{"formula": "RuCoMn3Ge3", "sg": "#182", "xc": "GGA-PBEsol", "volume [Å³/atom]": 13.3}
{"formula": "FeRuZrGe", "sg": "#216", "xc": "B1WC", "volume [Å³/atom]": 14.0}
{"formula": "rock-salt cadmium(II) oxide", "case": "+1% (001) biaxial strain", "xc": "GGA-PBEsol", "volume [Å³/atom]": 13.0, "measured": "unstrained CdO (Fm-3m): volume 12.95 Å³/atom (diffraction)"}
{"formula": "technetium hexafluoride", "sg": "#148", "case": "at 4 GPa", "xc": "LDA", "volume [Å³/atom]": 10.7}
{"formula": "In4Te2SeS", "sg": "#160", "case": "+1.5% (0001) biaxial strain", "xc": "rVV10", "volume [Å³/atom]": 33.3}
{"formula": "TiRuNi3In3", "sg": "Amm2", "xc": "MACE-MPA-0 (machine-learned potential)", "volume [Å³/atom]": 15.5}
{"formula": "hexagonal chromium disilicide", "xc": "WC", "volume [Å³/atom]": 11.7, "measured": "volume 12.02 Å³/atom (diffraction)"}
{"formula": "VHf2TiO8", "sg": "#21", "case": "+1% (100) biaxial strain", "xc": "r²SCAN", "volume [Å³/atom]": 12.7}
{"formula": "TaCsI6", "sg": "#12", "xc": "vdW-DF-C09", "volume [Å³/atom]": 41.1}
{"formula": "AgHgCdSiS4", "sg": "I-4", "xc": "MACE-MPA-0 (machine-learned potential)", "remark": "doubtful: it relaxed to a cell whose proportions differ from the given one's by over 8%", "volume [Å³/atom]": 24.4}
{"formula": "GeIBr", "sg": "#12", "xc": "LDA", "volume [Å³/atom]": 30.6}
{"formula": "Hf6RhIn2", "sg": "P-62m", "xc": "r²SCAN", "volume [Å³/atom]": 21.1}